Calculated properties

| Crystal | Symmetry | System | Theory | Result | experimental value |
|---|---|---|---|---|---|
| ZrTi$_{2}$N$_{3}$ | I4/mmm, no. 139 | - | GGA-PBEsol | lowest zone-centre optic mode frequency (negative when imaginary) 189.1 1/cm | - |
| hexagonal Li$_{3}$P | P6$_{3}$/mmc, no. 194 | +1% biaxial strain in the (11-20) plane | r²SCAN | lowest zone-centre optic mode frequency (negative when imaginary) 129.2 1/cm | - |
| Ga$_{3}$PAs$_{2}$ | Cm, no. 8 | +2% uniaxial strain along [010], other dimensions held | GFN1-xTB (tight binding) | lowest zone-centre optic mode frequency (negative when imaginary) 55.58 1/cm | - |
| rhombohedral Sb$_{2}$Se$_{3}$ | R$\bar{3}$m, no. 166 | - | LDA | lowest zone-centre optic mode frequency (negative when imaginary) 57.76 1/cm | - |
| Y$_{2}$Pt$_{2}$AsSb | R3m, no. 160 | - | MACE-MPA-0 (machine-learned potential) | lowest zone-centre optic mode frequency (negative when imaginary) 50.58 1/cm | - |
| Li2CuSb | F-43m | - | revPBE | lowest zone-centre optic mode frequency (negative when imaginary) 114.0 1/cm | - |
| CaF2 | Fm-3m | -1% biaxial strain in the (111) plane | LDA | lowest zone-centre optic mode frequency (negative when imaginary) 272.3 1/cm; average ε$_{∞}$ 2.377 | unstrained CaF2 (Fm-3m): electronic permittivity = 2.06 |
| GaAl$_{2}$As$_{3}$ | Imm2, no. 44 | at 3 GPa | GGA-PBEsol | lowest zone-centre optic mode frequency (negative when imaginary) 77.90 1/cm; average ε$_{∞}$ 10.39; directionally averaged long-wavelength refractive index 3.224 | - |
| Hf2ZrSe6 | P-3m1 | - | PBE+D3(BJ) | lowest zone-centre optic mode frequency (negative when imaginary) 20.89 1/cm | - |
| 1T-SnSe$_{2}$ | - | +5.4% shear strain between [1-100] and [0001] | LDA | lowest zone-centre optic mode frequency (negative when imaginary) 126.2 1/cm | - |
| In$_{4}$PAs$_{3}$ | R3m, no. 160 | - | MACE-MPA-0 (machine-learned potential) | lowest zone-centre optic mode frequency (negative when imaginary) 36.00 1/cm | - |
| BaSi | Cmcm, no. 63 | - | SevenNet-l3i5 (machine-learned potential) | lowest zone-centre optic mode frequency (negative when imaginary) 60.99 1/cm | - |
| HfNiSn half-Heusler | - | -4.5% uniaxial strain along [111] | GGA-PBE | lowest zone-centre optic mode frequency (negative when imaginary) 169.0 1/cm | - |
| CaTiO$_{3}$ | P4mm, no. 99 | - | r²SCAN | lowest zone-centre optic mode frequency (negative when imaginary) 142.9 1/cm; average ε$_{∞}$ 4.957; directionally averaged long-wavelength refractive index 2.226; extraordinary minus ordinary refractive index -0.111 | CaTiO3 (Pnma): electronic permittivity = 5.7 (single crystal, infrared reflectivity fit); CaTiO3 (perovskite, Pnma): size of the birefringence = 0.017 (at 589 nm); CaTiO3 (perovskite, optically isometric): refractive index = 2.38 (at 589 nm, stabilised by a few per cent calcium aluminate in solid solution) |
| CdZnTe$_{2}$ | R3m, no. 160 | - | GGA-PBE | lowest zone-centre optic mode frequency (negative when imaginary) 33.02 1/cm | - |
| PbTiO3 | R3m | on the lattice of BaTiO3 | GGA-PBE | lowest zone-centre optic mode frequency (negative when imaginary) 56.21 1/cm; average ε$_{∞}$ 6.878; directionally averaged long-wavelength refractive index 2.623; extraordinary minus ordinary refractive index -0.264 | unstrained PbTiO3 (P4mm): electronic permittivity = 7 (300 K); unstrained PbTiO3 (tetragonal, P4mm): refractive index = 2.75 (at 589 nm) |